According to PBE, B2 AlFe (110) (6.0 Å slab) has a magnetization M of 0.79 μ_B/atom.
According to SevenNet-l3i5 (machine-learned potential), tetragonal WGeSi (I4mm) has a cell volume per atom of 14.5 Å^3/atom.
According to PET-OMat-S (machine-learned potential), Fe substituting for Pt (site 2 of 2) in PtPdGeSi (Pm) (1 in 8) has a ΔE_sub of 0.83 eV.
At the r2SCAN level, trigonal GaAlPAs (11-20) (P3m1) (3.9 Å slab) shows a calculated band gap of 2.26 eV.
At the PBEsol level, trigonal tantalum digermanide (TaGe2) (P3212) shows an average DOS within approximately ±0.4 eV of the Fermi level of 0.321 states/eV per atom.
At the r2SCAN+D4+SOC level, trigonal Zn6P3BrCl2 (P31m) shows a formation enthalpy of -0.57 eV per atom.
According to PBEsol, monoclinic In2AlAs3 (Cm) has a lattice constant a of 7.278 Å, a length of lattice vector b of 12.60 Å, a lattice constant c of 4.201 Å, a theoretical density of 5.084 g/cm^3, an avg. NN distance rNN of 2.514 Å and an avg. distance from Al to its 4 NNs of 2.470 Å.
At the PET-MAD-S 1.6 (machine-learned potential) level, rhombohedral aluminum carbide (11-20) (R-3m) (8.4 Å slab) shows an E_surf of 2.01 J m⁻².
At the PET-OMat-S (machine-learned potential) level, monoclinic Ta3Ge4Si2 (C2) shows a bulk elastic modulus of 161 GPa.
According to r2SCAN, Ruddlesden–Popper KLaTiO4 (100) (5.7 Å slab) has an avg. NN distance rNN of 2.090 Å, a z_max − z_min of the slab's atomic positions of 4.143 Å and a shortest nearest-neighbor distance of 1.705 Å.
According to PBE, rhombohedral HfNb2VC4 (R3m) has a lattice constant a of 3.153 Å, a lattice constant c of 30.71 Å, a theoretical density of 8.731 g/cm^3, an avg. NN distance rNN of 2.207 Å and a shortest nearest-neighbor distance of 2.144 Å.
According to PBE+D3(BJ), the Va_Ti^{×} defect in beta-titanium trichloride (P63/mcm) (24-site supercell) (remark: doubtful: the average over energy may be far from the value at the Fermi level itself, and can even change the other way) has an average DOS within approximately ±0.4 eV of the Fermi level of 0.108 states/eV per atom.
According to vdW-DF-C09, MnFeNi (P3m1) (remark: doubtful: it includes the strain energy of another functional's geometry) has a formation enthalpy of 0.01 eV per atom.
At the PBE level, a (001)-oriented film of ZrSb (~8 Å thick) shows a work function φ of 3.90 eV.
According to r2SCAN, a (001) slab of monoclinic magnesium metasilicate (MgSiO3) (C2/m) (5.6 Å slab) has a CBM depth below vacuum of 3.06 eV.
At the PBE+D3(BJ) level, a two-dimensional crystal of orthorhombic W2SSe3 (Pmc21) (layer count 1) shows a cleavage energy of 0.57 J m⁻².
At the HSE06@PBE level, trigonal MgZnO2 (11-20) (P3m1) (9.8 Å slab) shows a calculated band gap of 3.86 eV. Experimentally, MgZnO2 (alloy, P63mc) has a band gap of 4.5 eV (film).
According to HSE03, the (111) surface of antifluorite Li2S (Fm-3m) (6.6 Å film) has a calculated band gap of 4.16 eV.
At the PBE level, Ag2AlInCl8 (P-1) (remark: doubtful: it includes the strain energy of another functional's geometry) shows a mixing enthalpy with respect to C2/m AgAlCl4 and C2/m AgInCl4 of 0.664 meV per atom.
At the PBE level, the Ta_Mo defect in hexagonal NbMoSe4 (P-6m2) (1-in-4 replacement) shows an average DOS within approximately ±0.4 eV of the Fermi level of 0.502 states/eV per atom.
According to non-SCC DFTB (tight binding), a (110) slab of stishovite (silica) (P42/mnm) (14.8 Å slab) has an E_surf of 0.66 J m⁻². In experiments on SiO2 (phase not stated), the mean surface energy is 0.287 J/m².
According to PET-OMat-S+D3(BJ) (machine-learned potential), the Va_Sn^{×} defect (site 3 of 4) in monoclinic Sn4S7Se (Pm) (24-atom supercell, elemental reference states) has a formation enthalpy of 4.10 eV.
According to rev-vdW-DF2, a two-dimensional crystal of 2H-tungsten ditelluride (4 monolayers) has an ionization potential of 4.80 eV.
At the PBE+D3(BJ) level, triclinic Nb3W5Se8S8 (P1) shows an avg. distance from Nb to its 6 NNs of 2.510 Å.
According to WC, HfZr3CN3 (P3m1) (remark: doubtful: it includes the strain energy of another functional's geometry) has a formation enthalpy of -1.60 eV per atom.
At the SevenNet-0 (machine-learned potential) level, orthorhombic Ru4CoNiAl6 (Cmmm) shows a bulk elastic modulus of 169 GPa.
According to HSE06, trigonal InAl5N6 (P3m1) has a calculated largest energy gap near the Fermi level of 2.632 eV and a calculated energy of the lowest unoccupied state relative to the highest occupied state of 2.632 eV.
At the HSE06 level, the (010) surface of HfZrO4 (P21/m) (7.1 Å film) shows a calculated band gap of 5.11 eV.
At the GLLB-SC level, MoWSeTe3 (Pmm2) shows a calculated band gap of 0.96 eV.
According to PBEsol, tetragonal ZrTiN2 (P4/mmm) has a lattice constant a of 3.120 Å and a lattice constant c of 4.394 Å.
At the r2SCAN level, monoclinic PtNiGeSi (P21/m) shows a formation enthalpy of -0.48 eV per atom.
At the PBE level, Al substituting for Sn in NaSnP (P63mc) (1 in 8) shows a ΔE_sub of 0.20 eV.